Simulation summary

At the DFT-HSE06 level, kesterite Ag2SnTe4Zn (+1.5% biaxial strain in the (001) plane) shows a calculated direct gap Eg,dir of 0.863 eV, a total energy per atom referenced to zero strain of 1.383 meV/atom and a mean biaxial stress (tension positive) of 0.640 GPa.
According to vdW-DF3-opt2, CdAl2S4 in I-4 (on the lattice of CdAl2Se4) has a calculated direct gap Eg,dir of 2.284 eV. Measurements on unstrained CdAl2S4 (I-4) find a band gap of 3.94 eV (single crystal, 85 K, transmittance and reflectance).
According to B1WC, rhombohedral InS in R-3m, rhombohedral (-1% biaxial strain in the (0001) plane) has a calculated direct gap Eg,dir of 1.795 eV. As measured, unstrained InS (β, orthorhombic) has a smallest direct gap of 2.58 eV.
According to TASK, Na3LiSe2 in P-4m2 has a calculated direct gap Eg,dir of 4.699 eV.
At the HISS+SOC level, tetragonal GeIn2N4Zn in I-42m, tetragonal shows a calculated direct gap Eg,dir of 2.266 eV.
According to DFT-HSE06, cubic Cd3MgTe4 in P-43m, cubic has a calculated direct gap Eg,dir of 1.943 eV.
At the TASK level, orthorhombic F in Cmce, orthorhombic (at 2 GPa) shows a calculated direct gap Eg,dir of 4.390 eV.
According to r²SCANh, rhombohedral CdMgS5Zn3 in R3m, rhombohedral (-2% uniaxial strain along [1-100]) has a calculated direct gap Eg,dir of 2.845 eV.
At the DFT-HSE06 level, tetragonal Cl5FFr2GaNa in I4mm, tetragonal (+3.6% shear strain between [110] and [001]) shows a calculated direct gap Eg,dir of 4.444 eV.
According to DFT-PBEsol, triclinic Bi4O7 in P-1, triclinic (+2% biaxial strain in the (001) plane, other dimensions held) has a calculated direct gap Eg,dir of 1.243 eV. Experimentally, unstrained Bi4O7 (P-1) has a band gap of 1.82 eV (powder, UV-vis diffuse reflectance).
According to DFT-HSE06, tetragonal Na2O4RbSb in I-42m, tetragonal has a calculated direct gap Eg,dir of 4.511 eV.
According to r²SCAN+D3(BJ), HfZrPtS6 in P3m1 has a calculated direct gap Eg,dir of 1.493 eV.
At the GW (G0W0 from r²SCAN) level, tetragonal Al5N6Sc in P-4m2, tetragonal (+1.6% biaxial strain in the (110) plane) shows a calculated direct gap Eg,dir of 4.173 eV.
According to DFT-PBEsol, tetragonal GaLiS4Zn2 in I-42m, tetragonal (at 10 GPa) has a calculated direct gap Eg,dir of 2.998 eV.
At the GW (G0W0 from PBEsol) level, half-Heusler FeSbV (+1.5% uniaxial strain along [001], other dimensions held) shows a calculated direct gap Eg,dir of 0.908 eV.
According to DFT-HSE06, alpha-GeS (+3% shear strain between [010] and [100]) has a calculated direct gap Eg,dir of 1.746 eV. As measured, unstrained GeS (Pnma) has a smallest direct gap of 1.7 eV (single crystal, 20 K, photoreflectance).